At the PBEsol level, Heusler TiRu2Sn (Fm-3m) (remark: without LO-TO splitting) shows a highest zone-center phonon frequency of 228 cm⁻¹.
At the PET-OMat-S (machine-learned potential) level, AlAu2Zn (P4/mmm) (remark: doubtful: it relaxed to a cell whose proportions differ from the given one's by over 8%) shows a bulk modulus of 111 GPa.
According to r2SCAN, RbNbS2 (P-6m2) (on the lattice of KNbS2) has a mean distance to the nearest neighbour of 2.653 Å and a mean distance from the Rb site to its 14 nearest neighbours of 3.369 Å.
According to PBEsol, W2Zr3 (I4/mmm) (on the lattice of Ta3W2) has a density of states within about 0.2 eV of the Fermi level of 1.413 states/eV per atom.
At the HSE06 level, CsSe4TlY2 (P-6m2) shows a volume of 30.8 Å³ per atom.
According to r2SCAN, Cd5S3Te2 (I-4m2) (-2.25% uniaxial strain along [001], other dimensions held) has an energy relative to the unstrained cell of 2.672 meV/atom and a uniaxial stress, positive in tension of -1.321 GPa.
According to PET-OMat-S (machine-learned potential), CuNbNi6 (Cmmm) has a lowest optical phonon at the zone centre (negative if imaginary) of 93.38 cm⁻¹.
At the HSE03 level, Cu2Lu2S3Se3Sr2 (Cm) shows a longitudinal speed of sound in a polycrystal of 3.919 km/s, a transverse speed of sound in a polycrystal of 2.166 km/s and an elastic Debye temperature of 253.8 K.
According to PBEsol, Hf2O8SiSn (Immm) has a bulk modulus of 225 GPa.
According to DD-r2SCANH, Ba2CaO3 (Immm) has a calculated smallest direct gap of 4.351 eV.
At the optPBE-vdW level, Ge3S2Sn3Te4 (Cm) (remark: doubtful) shows a mean electron effective mass of 0.25 electron masses.
At the HSE06 level, Ba3In2O6 (I4/mmm) (-1% uniaxial strain along [110]) shows a calculated band gap of 2.12 eV. In the lab, unstrained Ba3In2O6 (tetragonal, I4/mmm) shows a band gap of 2.8 eV (powder).